First-principles data

rock salt SrSe by r2SCAN+rVV10 => density 4.55 g/cm³, cohesive energy 4.71 eV/atom [measured: density = 4.54 g/cm³, cohesive energy = 191 kcal/mol (298 K)]
Si<sub>2</sub>ON<sub>2</sub> (Cmc2<sub>1</sub>), interstitial F by r2SCAN, against HSE06's band edges => defect's donor level, below the conduction-band bottom 5.75 eV, defect's acceptor level, above the valence-band top 1.26 eV, defect's deepest level, from the nearer band edge 1.26 eV
Ag2HgSnTeSe3 (P1) by HSE06 => calculated least direct gap 0.79 eV, calculated band gap with spin-orbit coupling 0.69 eV
Li2InAlTe4 (I-4) by r2SCAN+rVV10 => formation energy -0.79 eV/atom
Sc3ZrN3 (I-43m), (310) surface by r²SCAN => work function 2.67 eV
Rb<sub>2</sub>TiTeO<sub>6</sub> (R3) by r²SCAN => depth of the self-trapped electron's level 1.18 eV, electron self-trapping energy 0.22 eV, self-trapping energy of an electron on a metal or metalloid 0.22 eV
Ni<sub>2</sub>Rh<sub>3</sub> (C2/m) by r²SCAN => magnetic moment 0.68 μB/atom
cubic TiS2 (Fd-3m) by r²SCAN => volume 19.7 Å³/atom [measured: TiS2 (C2/m): volume = 39.12 Å³/atom (diffraction)]
CuC<sub>2</sub>O<sub>2</sub>N<sub>4</sub>H (P2<sub>1</sub>2<sub>1</sub>2<sub>1</sub>) by r2SCAN+rVV10 => bulk modulus 27 GPa
Al<sub>3</sub>Si (Pm-3m) by r²SCAN => bulk modulus 89 GPa
Hg<sub>27</sub>OS<sub>26</sub> (F-43m), (110) slab by r²SCAN => surface energy 0.24 J/m2
CuC<sub>6</sub>O<sub>4</sub>N<sub>6</sub>H<sub>4</sub> (C2/m) by r2SCAN+rVV10 => magnetic moment 0.00 μB/atom
Bi<sub>14</sub>Mo<sub>5</sub>O<sub>36</sub> (C2) by DD-r2SCANH with spin-orbit coupling => calculated band gap 4.00 eV
Na6MgCl8 (Fm-3m) by HSE06 => calculated least direct gap 6.74 eV
brannerite-type ZnV2O6 (C2/m) by r2SCAN+rVV10 => volume 10.8 Å³/atom [measured: ZnV2O6 (C2): volume = 11.07 Å³/atom (diffraction)]
La<sub>3</sub>Pt<sub>8</sub>Ga<sub>3</sub> (Pnnm) by r2SCAN+rVV10 => density 13.64 g/cm³, energy above competing phases 30 meV/atom, cohesive energy 6.07 eV/atom, states at Fermi level 0.35 per eV per atom
ScTe<sub>2</sub> (P-3m1) by vdW-DF3-opt2 => magnetic moment 0.00 μB/atom
Tb3Pt4Ga4 (Immm) by r²SCAN => volume 18.9 Å³/atom
Ca<sub>3</sub>NiCu<sub>2</sub> (Pnma) by r²SCAN => volume 23.4 Å³/atom
ZrAuGa<sub>2</sub> (P4/mmm) by r2SCAN+rVV10 => volume 17.2 Å³/atom
Mg<sub>3</sub>Au<sub>2</sub>Zn (Cmmm) by r²SCAN => shear modulus 31 GPa, Young's modulus 83 GPa
Sr<sub>2</sub>Pd<sub>5</sub>As<sub>3</sub> (Ibam) by r²SCAN => energy of the cheapest swap of two unlike atoms 0.48 eV
CuPdTe<sub>4</sub> (P2/m) by r²SCAN => magnetic moment 0.00 μB/atom
MnAl<sub>31</sub>O<sub>48</sub> (P1) by r²SCAN => shear modulus 119 GPa, Young's modulus 309 GPa